Computed values

compound  space group  case  functional  result  measured
rock-salt zirconium nitride  -  -  DFT (LDA)  electronic density of states near the Fermi level (within about 0.2 eV) 0.315 states/eV per atom; average Fermi velocity 10.61 10⁵ m/s  -
orthorhombic Li3Mg3Ag2  Amm2, no. 38  +2% biaxial strain in the (001) plane  DFT-PBEsol  distance from Mg to its farthest first-shell neighbor 3.091 Å; lattice strain Δd/d0 of the (001) planes -1.378 %  -
monoclinic Na3CoP2O8  C2/c, no. 15  -  PBE+U  total magnetic moment per atom 0.29 Bohr magnetons per atom  -
orthorhombic Ta2NbSi6  C222, no. 21  +2.4% uniaxial strain along [010]  PET-MAD-S 1.6 (machine-learned potential)  elastic strain energy 7.406 meV/atom; uniaxial stress (tension positive) 6.801 GPa  -
Zn2HfSnO6  R3  -0.5% uniaxial strain along [0001]  DFT-PBE  direction-averaged hole mass mh (harmonic mean) 4.436 m₀; elastic strain energy 0.203 meV/atom; uniaxial stress (tension positive) -0.887 GPa  -
monoclinic Ba2BiTaO6  -  +1% biaxial strain in the (001) plane  DFT-PBEsol  elastic strain energy 1.696 meV/atom; mean in-plane stress σ∥ (positive = tensile) 1.833 GPa  -
AgAlO2  I4mm  at 8 GPa  PBE+D3(BJ)  electronic density of states near the Fermi level (within about 0.2 eV) 0.215 states/eV per atom; average Fermi velocity 3.286 10⁵ m/s  -
rhombohedral RuCoNi2Si8  R3m, no. 160  at 8 GPa  DFT (r2SCAN)  electronic density of states near the Fermi level (within about 0.4 eV) 0.225 states/eV per atom  -
ZnV2Se4  Fd-3m  -  MACE-MPA-0 (machine-learned potential)  wavenumber of the lowest-lying optical phonon at the Brillouin zone centre (negative if imaginary) -54.14 cm^-1  -
InGaN2  P-4m2  -0.5% biaxial strain in the (001) plane  HSE06@PBE  computed VBM–CBM gap 1.36 eV  In0.5Ga0.5N (alloy, wurtzite, P63mc): band gap 1.75 eV (film, 295 K, optical absorption)
orthorhombic La3CoO6  Cmc21, no. 36  -  DFT (r2SCAN)  highest spin magnetic moment among all atomic sites 2.910 μB  -
orthorhombic Y2Mg3Cd5  Amm2, no. 38  -  PET-MAD-S 1.6 (machine-learned potential)  enthalpy of formation -0.13 eV/atom  -